Calculated properties

We ran WC on orthorhombic Pb2SSe3Sn2 (Pmm2) (+1.5% axial strain in the [010] direction) and found that its average volume per atom is 27.6 Å³ per atom. We ran revTPSS on orthorhombic Sn (Cmcm) and found that its average volume per atom is 38.0 Å³ per atom. In the lab, Sn (I41/amd) shows a volume of 27.06 Å³/atom (298 K, diffraction). When ZrTi3S8 (R-3m) is calculated with DFT-LDA, the average volume per atom is 18.9 Å³ per atom. We ran SevenNet-l3i5 (machine-learned potential) on monoclinic cesium rubidium copper phosphide (Cs3RbCu2P2) (Pm) (remark: doubtful: it relaxed to a cell whose proportions differ from the given one's by over 8%) and found that its average volume per atom is 32.5 Å³ per atom. We ran SevenNet-0 (machine-learned potential) on WPdNi4 (F-43m) and found that its average volume per atom is 12.0 Å³ per atom. We ran PET-OMat-S (machine-learned potential) on monoclinic As2O7Zn2 (C2/m) and found that its average volume per atom is 12.5 Å³ per atom. When As2O7Zn2 (C2/c) is measured, the volume is 12.13 Å³/atom (240 K, diffraction). When tetragonal Mg2LaZn2 intermetallic (I4/mmm) (biaxial ε∥ = -2%, (110) plane) is calculated with HISS+SOC, the average volume per atom is 22.8 Å³ per atom. When tetragonal GeS4Si (I41/a) is calculated with rVV10, the average volume per atom is 22.0 Å³ per atom.